DFT results

La2AgIn3 [P3m1] was studied in DFT-r2SCAN, where its formation enthalpy equals -0.63 eV/atom.
Within r²SCAN+rVV10, Cs2La3YCl14 [P21/m] is found to have a formation enthalpy of -2.74 eV/atom.
Cu4Mn5F18 [C2] was studied in DFT-r2SCAN, where its formation enthalpy equals -2.41 eV/atom.
Within DFT-r2SCAN, K2Mn3S4 [Ibam] is found to have a formation enthalpy of -1.30 eV/atom.
Within r²SCAN+U, A-site-ordered perovskite TmCu3Fe4O12 [Im-3] is found to have a formation enthalpy of -1.61 eV/atom.
dipotassium disulfide (K2S2) [P63/mmc] was studied in HSEsol, where its formation enthalpy equals -1.03 eV/atom. Experiment gives K2S2 (P-62m) a formation enthalpy of -432 kJ/mol (powder, 298.15 K, National Bureau of Standards selected value from evaluated thermochemical measurements).
Within DFT-PBE, MnCoP [F-43m] is found to have a formation enthalpy of -0.41 eV/atom.
Within DFT-r2SCAN, Sr2BiGaO6 [I4/m] is found to have a formation enthalpy of -2.18 eV/atom.